Computed values

Within DFT-PBE, rhombohedral BiLi2NbO6 (R-3) (biaxial ε∥ = +1.5%, (0001) plane) is found to have a lattice constant a of 5.345 Å, a lattice constant c of 14.27 Å, a density of 5.811 g/cm³, a mean distance to the nearest neighbour of 2.009 Å, a shortest distance from O to its first shell of neighbours of 1.994 Å and a longest distance from O to its first shell of neighbours of 2.143 Å.
trigonal CMnN2Ti2 (P3m1) was studied in MACE-MPA-0 (machine-learned potential), where its lowest optical phonon at the zone centre (negative if imaginary) equals 117.5 cm⁻¹.
Within HSE06@PBE, orthorhombic ordered Sn0.5Si0.5O2 (Cmmm) (uniaxial strain ε = -0.5% along [100]) is found to have a computed smallest direct gap of 3.709 eV.
Within DFT-PBE, monoclinic CGe8Si7 (Cm) is found to have a volume of 20.6 Å³ per atom.
Within MACE-MPA-0 (machine-learned potential), hexagonal AgCo2Pd (P-6m2) (uniaxial strain ε = +0.8% along [1-100]) is found to have an energy relative to the unstrained cell of 0.481 meV/atom and a uniaxial stress, positive in tension of 1.371 GPa.
rock-salt PbSe (biaxial ε∥ = -2%, (001) plane) was studied in DFT-r2SCAN, where its lowest optical phonon at the zone centre (negative if imaginary) equals 20.06 cm⁻¹.
Within DFT-PBE, Mn3NiAs8 (P2/m) is found to have a net magnetic moment of 0.17 μB per atom.
Experiment gives Si3N4 (γ, spinel, Fd-3m) a band gap of 5.05 eV. β-Si3N4 (P63/m) (started as P63/m) was studied in PBE0@PBE, where its computed smallest direct gap equals 6.744 eV.
tetragonal Na3O4V (I-42m) (biaxial ε∥ = +2.4%, (001) plane) was studied in r²SCAN0, where its computed smallest direct gap equals 6.650 eV.
Within MACE-MPA-0 (machine-learned potential), orthorhombic HfSnTe4 (Imma) is found to have a bulk modulus of 19 GPa.
Experiment gives La (P63/mmc) a Debye temperature of 142 K (dhcp). dhcp La (P63/mmc symmetry prior to optimization) was studied in DFT-r2SCAN, where its elastic Debye temperature equals 148.4 K.
Within DFT-PBE, orthorhombic Ba3HfO9Ti2 (Pmm2) (biaxial ε∥ = -2.4%, (100) plane) is found to have a longest distance from Ba to its first shell of neighbours of 3.004 Å and a strain normal to the (100) plane of 1.526 %.
hexagonal N6Nb5Ta (P-6m2) was studied in MACE-MPA-0 (machine-learned potential), where its shear modulus (Hill average) equals 182.5 GPa, its Young's modulus (Hill average) equals 466.2 GPa, its elastic constant C11 equals 603.2 GPa, its elastic constant C12 equals 205.0 GPa, its elastic constant C13 equals 235.7 GPa and its elastic constant C33 equals 576.1 GPa.
cubic Br6Mo (Im-3m) was studied in DFT-r2SCAN, where its hole mass (harmonic mean over directions) equals 2.436 m_e.
Within DFT-PBE, VTiSi (F-43m) is found to have a computed band gap of 0.00 eV.
Experimentally, unstrained Te (P3121) has a volume of 33.99 Å³/atom (diffraction). t-Te (biaxial ε∥ = -3%, (0001) plane) was studied in PBE+D3(BJ), where its volume equals 30.6 Å³ per atom.
Within DFT-PBE, cubic Mg7Ta (Fm-3m) (under uniaxial strain of +3% in the [001] direction, other dimensions fixed) is found to have a mean distance to the nearest neighbour of 3.100 Å, a shortest distance from Mg to its first shell of neighbours of 3.100 Å and a longest distance from Mg to its first shell of neighbours of 3.147 Å.
Within DFT-PBE, tetragonal CoFePd (I4mm) is found to have a Drude plasma energy (along c) of 5.314 eV, a resistivity times mean free path, ρλ (mean over directions) of 9.899 10⁻¹⁶ Ω m², a resistivity times mean free path, ρλ (in the basal plane) of 9.405 10⁻¹⁶ Ω m² and a resistivity times mean free path, ρλ (along c) of 11.06 10⁻¹⁶ Ω m².
Within DFT-PBEsol, hexagonal C2SiTa3 (P63/mmc) (biaxial ε∥ = -1%, (0001) plane) is found to have a volume of 12.5 Å³ per atom.
orthorhombic ordered Ti0.5Zr0.5Se2 (Imma) was studied in DFT-PBE, where its formation energy equals -1.25 eV per atom.
Experimentally, unstrained LiNbO3 (R3c) has a smallest direct gap of 4.3 eV (single crystal, 298 K, direct transition). LiNbO3 (C2/m) (-1.6% uniaxial strain along [100]) was studied in DFT-PBEsol, where its computed smallest direct gap equals 3.653 eV.
Within PET-MAD-S 1.6 (machine-learned potential), Zr2GeSn (P3m1) is found to have a volume of 24.0 Å³ per atom.
Within rev-vdW-DF2, monoclinic ordered Hg0.5Zn0.5Se (C2/m) (constrained to the HgZnTe2 lattice) is found to have a mean distance to the nearest neighbour of 2.613 Å and a mean distance from the Se site to its 4 nearest neighbours of 2.705 Å.
When unstrained O2Si (P42/mnm) is measured, the highest zone-centre phonon is 966.2 cm⁻¹ (Raman). orthorhombic O2Si (Ama2) (biaxial ε∥ = -1%, (100) plane) was studied in DFT-PBEsol (remark: without LO-TO splitting), where its highest zone-center phonon frequency equals 1193 cm⁻¹.